Calculated properties

- GaAl$_{2}$GeSiAs$_{3}$ (R3m), (11$\bar{2}$0) slab: r2SCAN E$_{vac}$ − E$_{VBM}$ 5.2 eV
- MgZn4Te5 (I-4), (120) surface: r2SCAN+rVV10 E$_{vac}$ − E$_{VBM}$ 5.5 eV
- ZnBeSe$_{2}$ (Pna2$_{1}$), (010) slab: r2SCAN E$_{vac}$ − E$_{VBM}$ 6.1 eV
- K$_{4}$SnSe$_{4}$ (P$\bar{4}$2$_{1}$c), (101) slab: r2SCAN+rVV10 E$_{vac}$ − E$_{VBM}$ 4.2 eV
- CuBe$_{2}$InTe$_{4}$ (I$\bar{4}$2m), (102) slab: r2SCAN+rVV10 E$_{vac}$ − E$_{VBM}$ 5.1 eV
- ZnTe (F$\bar{4}$3m), (110) slab: r2SCAN E$_{vac}$ − E$_{VBM}$ 5.4 eV; vs observed: ionisation energy = 5.76 eV ((110) face)
- Na$_{4}$MgWN$_{4}$ (I222), (010) slab: r2SCAN E$_{vac}$ − E$_{VBM}$ 3.4 eV
- CdHfO3 (R-3), (0001) surface: r2SCAN E$_{vac}$ − E$_{VBM}$ 6.0 eV
- BiP$_{9}$ (P2$_{1}$/m), (010) slab: r2SCAN E$_{vac}$ − E$_{VBM}$ 5.8 eV
- La$_{2}$MgO$_{2}$Se$_{2}$ (P4$_{2}$/nmc), (104) slab: r2SCAN+rVV10 E$_{vac}$ − E$_{VBM}$ 4.3 eV
- KTlGa$_{2}$S$_{4}$ (C2/c), (001) slab: r2SCAN E$_{vac}$ − E$_{VBM}$ 5.8 eV
- PdS2 (P21/c), (100) surface: r2SCAN+rVV10 E$_{vac}$ − E$_{VBM}$ 5.4 eV
- Sr$_{4}$Ga$_{6}$O$_{12}$(O$_{2}$) (R3m), (11$\bar{2}$0) slab: r2SCAN E$_{vac}$ − E$_{VBM}$ 4.1 eV
- AgCu$_{2}$PS$_{4}$ (Pmn2$_{1}$), (010) slab: r2SCAN E$_{vac}$ − E$_{VBM}$ 5.3 eV
- Li3GaF6 (Ia-3), (111) surface: r2SCAN+rVV10 E$_{vac}$ − E$_{VBM}$ 8.6 eV
- Mg12TeS11 (P21/m), (001) surface: r2SCAN E$_{vac}$ − E$_{VBM}$ 4.0 eV
- BeAl$_{2}$O$_{4}$ (Fd$\bar{3}$m), (100) slab: r2SCAN E$_{vac}$ − E$_{VBM}$ 7.0 eV
- LiBeGaAs$_{2}$ (P$\bar{4}$m2), (112) slab: r2SCAN E$_{vac}$ − E$_{VBM}$ 4.4 eV
- cubic HgTe (F$\bar{4}$3m), (110) slab: r2SCAN+rVV10 E$_{vac}$ − E$_{VBM}$ 5.0 eV; vs observed: HgTe (F-43m): ionisation energy = 5.5 eV (photoelectric threshold)
- BiTa$_{29}$N$_{50}$ (Amm2), (100) slab: r2SCAN E$_{vac}$ − E$_{VBM}$ 4.4 eV
- RbAgTe (P$\bar{1}$), (010) slab: r2SCAN+rVV10 E$_{vac}$ − E$_{VBM}$ 4.0 eV
- MgCd$_{2}$O$_{3}$ (Cmc2$_{1}$), (100) slab: r2SCAN E$_{vac}$ − E$_{VBM}$ 6.0 eV
- BaHgTe2 (Pca21), (010) surface: r2SCAN+rVV10 E$_{vac}$ − E$_{VBM}$ 5.7 eV
- TaVO$_{5}$ (P2/c), (100) slab: r2SCAN+U+rVV10 E$_{vac}$ − E$_{VBM}$ 9.3 eV